Computed values

- TiFe2Ni8Ga4Ge in P4/mmm, (110) surface: r2SCAN meta-GGA (remark: on the TiNi4Ga2Ge side of (110), with the saddle 0.35 eV below the gas) r²SCAN barrier height Eb for dissociative chemisorption of gaseous NH3 0.00 eV
- Li3Zr6O2 in P-3m1: r2SCAN meta-GGA ρ 4.82 g/cm3, decomposition energy (negative if stable) 105 meV atom⁻¹, cohesive energy Ec 5.04 eV per atom, D(EF) 0.37 per eV per atom
- Y8N7F in Fm-3m, cubic: r2SCAN meta-GGA volume per atom 14.6 Å3/atom
- Li2GaBS4 in Pc: HSE06 hybrid DFT formation energy from the elements -1.01 eV per atom
- Ti5SiSb3 in P63/mcm, hexagonal: GGA-PBEsol volume per atom 17.2 Å3/atom
- TlScO4H2 in Pm, monoclinic, (11-1) surface plane: r2SCAN+rVV10 surface energy per unit area 0.93 J m-2
- Al7Zn2K2P9 in Imm2, orthorhombic: r2SCAN+rVV10 formation energy from the elements -0.64 eV per atom
- SnSr4Si3N8 in P1, triclinic: r2SCAN meta-GGA volume per atom 15.0 Å3/atom
- Zr3CoSi3 in Cmcm: r2SCAN meta-GGA modulus of rigidity 115 GPa, Young's modulus 281 GPa
- Be8PbAg16Ge7O32 in I-4, tetragonal: HSE06 hybrid DFT volume per atom 12.1 Å3/atom
- VTaO5 in Cmcm, orthorhombic: r2SCAN meta-GGA ρ 4.44 g/cm3, decomposition energy (negative if stable) -38 meV atom⁻¹, cohesive energy Ec 6.67 eV per atom
- In31AuP31I in R3m, rhombohedral: r2SCAN+rVV10 modulus of rigidity 32 GPa, Young's modulus 82 GPa
- AlBe2AgO4 in P-3m1, trigonal: HSE06 hybrid DFT calculated E_gap 3.49 eV
- Be5Sr4Na2Si5 in R3m, rhombohedral: r2SCAN+rVV10 magnetic moment per atom 0.00 μ_B/atom
- TlOs4Sb12 in Im-3, cubic, (100) surface plane: r2SCAN meta-GGA surface energy per unit area 0.75 J m-2
- Ga6Hg5O14 in Cmc21, orthorhombic: r2SCAN meta-GGA formation energy from the elements -1.31 eV per atom
- Lu4CaCs2Te8 in Pmma, orthorhombic: r2SCAN+rVV10 formation energy from the elements -1.61 eV per atom
- CoPt2Cu in R-3m: r2SCAN meta-GGA formation energy from the elements -0.11 eV per atom
- Pb3AgSiSe4Br3 in P63, hexagonal: HSE06 hybrid DFT calculated E_gap 2.93 eV
- In4Pt2Sc5 in Pbam, orthorhombic: r2SCAN meta-GGA (remark: the magnetic order is undecided) magnetic moment per atom 0.03 μ_B/atom
- α-mercuric chromate: r2SCAN+U volume per atom 14.4 Å3/atom
- Ca2Si5N8 in P21, monoclinic: HSE06 hybrid DFT calculated E_gap 4.57 eV; vs measured: Ca2Si5N8 (Cc): optical gap 4.96 eV (roughly, at an unstated temperature, by diffuse reflection, on a powder)
- MgIn2P4S12 in P2, monoclinic: HSE06 hybrid DFT calculated min. direct gap 2.36 eV, calculated band gap in the presence of spin-orbit coupling 2.21 eV
- SrBeF4 (strontium fluoroberyllate) in Cmcm, orthorhombic, (001) surface plane: r2SCAN meta-GGA surface energy per unit area 0.40 J m-2